Simulation summary

* CaCu2S2Se2Si [C2]: HSE06 computed band gap 2.73 eV
* La4Te7Y [Cm]: r2SCAN+rVV10 computed band gap 0.00 eV
* CaHgO2 [R-3m]: an optimally tuned hybrid with spin-orbit coupling computed band gap 4.54 eV
* LaO9Sb3 [Cmcm]: HSE06 computed band gap 3.51 eV
* Cu2Ga2S3Te [C2]: an optimally tuned hybrid with spin-orbit coupling computed band gap 1.91 eV
* I5InSn2 [I4/mcm]: HSE06 computed band gap 1.85 eV
* antimony selenoiodide [Pnma]: G0W0 with spin-orbit coupling computed band gap 2.03 eV; vs experimental value: band gap 1.7 eV (powder, diffuse reflectance)
* chalcopyrite zinc tin antimonide: HSE06 computed band gap 0.49 eV; vs experimental value: band gap 0.4 eV (chalcopyrite)
* Rb2CdSiSe4 [I-42m]: DD-r2SCANH with spin-orbit coupling computed band gap 4.04 eV
* Ag2CdGeSe3Te [P1]: an optimally tuned hybrid with spin-orbit coupling computed band gap 1.27 eV
* CdFe2O9P2 [Pnma]: r2SCAN+U computed band gap 2.33 eV
* BiLaO8V2 [I-4m2]: HSE06 computed band gap 4.57 eV
* As4Ga4HgSe [R3m]: G0W0 with spin-orbit coupling computed band gap 0.88 eV
* magnesium molybdate [P-1]: DD-r2SCANH with spin-orbit coupling computed band gap 4.79 eV; vs experimental value: MgMoO4 (C2/m): band gap 4.97 eV (single crystal, optical absorption edge)
* Ba6F26Mg7 [Immm]: HSE06 computed band gap 9.32 eV
* Cd3Cs2Te4 [Ibam]: HSE06 computed band gap 2.49 eV; vs experimental value: band gap 2.45 eV (direct)
* Ag2ZnF4 [Pbam]: G0W0 with spin-orbit coupling computed band gap 3.21 eV
* Co3Ga4Li [Pmmm]: r2SCAN computed band gap 0.00 eV
* langasite-type Ga5La3O14Sn: HSE06 computed band gap 5.22 eV; vs experimental value: band gap 4.6 eV (UV-vis absorption edge)
* tetradymite-type Sb2SeTe2: HSE06 computed band gap 0.18 eV; vs experimental value: band gap 0.34 eV (296 K, optical transmission)
* spinel magnesium scandium selenide: HSE06 computed band gap 2.02 eV; vs experimental value: optical gap 2.3 eV (a weak edge, below a stronger one near 2.8 eV, at 295 K, from a Tauc plot of absorption, on a powder)
* chalcopyrite cadmium tin phosphide: DD-RSH-CAM with spin-orbit coupling computed band gap 1.15 eV; vs experimental value: band gap 1.16 eV (chalcopyrite, 300 K, direct, undoped)
* zinc hexafluorotitanate [R-3]: HSE06 computed band gap 6.57 eV
* Na2PRb [Pmmn]: DD-r2SCANH with spin-orbit coupling computed band gap 1.32 eV